DFT results

Calculations on monoclinic As2O2S [C2] (+3% biaxial strain in the (001) plane) with HSE06+D3 yield an atomic volume of 21.4 Å³/atom. With r2SCAN meta-GGA, we obtain for Zn4STe3 [P3m1] an atomic volume of 26.3 Å³/atom. Calculations on monoclinic Cl2HgO2Pb2 [C2/m] (-1.2% biaxial strain in the (010) plane) with DFT-LDA yield an atomic volume of 20.3 Å³/atom. Calculations on tetragonal Ce2OSn [P4/nmm] with GGA-PBEsol yield an atomic volume of 23.4 Å³/atom. With r2SCAN meta-GGA, we obtain for rhombohedral I2KTl [R-3m] (at 4 GPa) an atomic volume of 37.1 Å³/atom. Experiment gives unstrained CeIr3 (R-3m) a volume of 17.65 Å³/atom (diffraction). With GGA-PBEsol, we obtain for rhombohedral CeIr3 [R-3m] (+0.8% uniaxial strain along [11-20]) an atomic volume of 17.5 Å³/atom. Calculations on monoclinic CuRuSr2Zn6 [C2/m] (+3% biaxial strain in the (001) plane) with r2SCAN meta-GGA yield an atomic volume of 21.0 Å³/atom. Calculations on BaPdAgBiSb [Pma2] (at 3 GPa) with GGA-PBEsol yield an atomic volume of 24.7 Å³/atom. With GGA-PBEsol, we obtain for cubic LiRuSiV [F-43m] an atomic volume of 12.2 Å³/atom. In the lab, CaMoO4 (I41/a) shows a volume of 12.99 Å³/atom (298 K, diffraction). With LAK, we obtain for scheelite-type CaMoO4 an atomic volume of 13.1 Å³/atom. Calculations on monoclinic LaS2Sc5Se3Si [Cm] with r2SCAN meta-GGA yield an atomic volume of 21.1 Å³/atom. With r2SCAN meta-GGA, we obtain for hexagonal AgSnY [P63mc] an atomic volume of 23.8 Å³/atom. With PET-OMat-S (machine-learned potential), we obtain for monoclinic AgAuGe4P4 [P2/c] an atomic volume of 20.3 Å³/atom. Calculations on SNF [P-421c] (at 3 GPa) with rev-vdW-DF2 yield an atomic volume of 12.8 Å³/atom. Measurements on AsIn (F-43m) at ambient pressure find a volume of 27.79 Å³/atom (diffraction). Calculations on rock-salt AsIn [Fm-3m] (at 1 GPa) with HSE06 hybrid DFT yield an atomic volume of 22.5 Å³/atom. With HSE06+D3, we obtain for hexagonal GaSSeTl [P63mc] (+2.4% uniaxial strain along [11-20]) an atomic volume of 26.5 Å³/atom. Calculations on monoclinic Cd2PbRb2Se4 [C2/m] (at 4 GPa) with r2SCAN meta-GGA yield an atomic volume of 28.1 Å³/atom. With HSE03, we obtain for orthorhombic CdFe2O4 [Imma] an atomic volume of 11.7 Å³/atom. With HSE06 hybrid DFT, we obtain for rhombohedral HfLu2O6Sr [R-3] (-2% biaxial strain in the (0001) plane) an atomic volume of 14.5 Å³/atom. As measured, C6H6N2O5 (P21/c) at ambient pressure has a volume of 10.14 Å³/atom (150 K, diffraction). Calculations on C6H6N2O5 [P21/c] (at 2 GPa) with r²SCAN+rVV10 yield an atomic volume of 8.8 Å³/atom. Calculations on TaSi5Ge6 [C222] with GFN1-xTB (tight binding) yield an atomic volume of 23.0 Å³/atom. With MACE-MPA-0 (machine-learned potential), we obtain for orthorhombic CCrN2V2 [Fmmm] an atomic volume of 8.5 Å³/atom. With GGA-PBEsol, we obtain for rhombohedral La5Sb8Y3 [R-3m] an atomic volume of 31.7 Å³/atom. Calculations on rhombohedral Hg2Mg3SeTe4 [R3m] with HSE06 hybrid DFT yield an atomic volume of 32.9 Å³/atom. Calculations on tetragonal AuCu2GaSe4 [I-42m] with r2SCAN meta-GGA yield an atomic volume of 22.2 Å³/atom. Calculations on tetragonal As2Ga3Sb [I-4m2] with WC yield an atomic volume of 24.8 Å³/atom. Calculations on rhombohedral Bi4Se3 [R-3m] with rev-vdW-DF2 yield an atomic volume of 30.8 Å³/atom. With DFT-LDA, we obtain for trigonal Al4AsGa2P5 [P3m1] an atomic volume of 20.5 Å³/atom. Calculations on monoclinic CoFeNi10Pd4 [C2/m] (-1% uniaxial strain along [010]) with EAM (force field) yield an atomic volume of 12.3 Å³/atom. Calculations on BaCd2 [Imma] with MACE-MPA-0 (machine-learned potential) yield an atomic volume of 33.1 Å³/atom. With HSE06 hybrid DFT, we obtain for Hf4MoGa [P4/mcc] an atomic volume of 20.1 Å³/atom. Calculations on hexagonal CrMoRu6 [P-6m2] with DFT-LDA yield an atomic volume of 13.1 Å³/atom.